compound  symmetry  case  theory  remark  result  expt.
Na2SeI4  I4/mmm  -  r2SCAN  -  lowest zone-center optical phonon frequency (negative if imaginary) -44.74 cm⁻¹; orientationally averaged electronic relative permittivity ε_r,∞ 4.778; polarization-averaged long-wavelength refractive index 2.186  -
HfPdGa  P-6m2  -  r²SCAN+SOC  -  cell volume per atom 16.9 Å3/atom  HfPdGa (P-62c): volume = 16.99 Å³/atom (293 K, diffraction)
SnO2  Ima2  -  HSE06  -  cell volume per atom 27.7 Å3/atom  SnO2 (P42/mnm): volume = 11.97 Å³/atom (diffraction)
SrCuBi  P-6m2  -  PBEsol  -  near-Fermi-level density of states (DOS, window half-width ≈ 0.2 eV) 0.279 states/eV per atom; mean Fermi velocity ⟨v_F⟩ 3.877 10⁵ m/s; Voigt–Reuss–Hill shear modulus 26.86 GPa; Young's modulus (Voigt–Reuss–Hill average) 67.75 GPa; elastic constant C11 104.6 GPa; elastic constant C12 46.74 GPa  -
NaGaSeTe  I212121  -  MN12-SX  -  calculated minimum direct energy gap 2.560 eV  -
MgZn5S4Se2  P3m1  (0001)-plane biaxial strain: -2%  MACE-MPA-0 (machine-learned potential)  -  energy relative to the unstrained structure 7.021 meV/atom; average in-plane normal stress (+ tensile, − compressive) -2.641 GPa  -
zinc-blende CdTe  F-43m  -  PET-MAD-S 1.6 (machine-learned potential)  -  cell volume per atom 35.2 Å3/atom  volume = 34.01 Å³/atom (diffraction)
TaMoRu3Ag3  P-6m2  -  OFR2  -  formation enthalpy 0.29 eV per atom  -
HfFe5S6  P-31m  -  HSE06  not the ground state  net magnetic moment μ 0.50 μB per atom  -
Ca2RuGaN  P4/mmm  -  r2SCAN  -  lowest zone-center optical phonon frequency (negative if imaginary) -29.33 cm⁻¹  -
CaLiYIn  F-43m  -  BEEF-vdW  -  bulk modulus 37 GPa  -
Ti4ZnInP2  P-6m2  -  HSE06  -  cell volume per atom 17.1 Å3/atom  -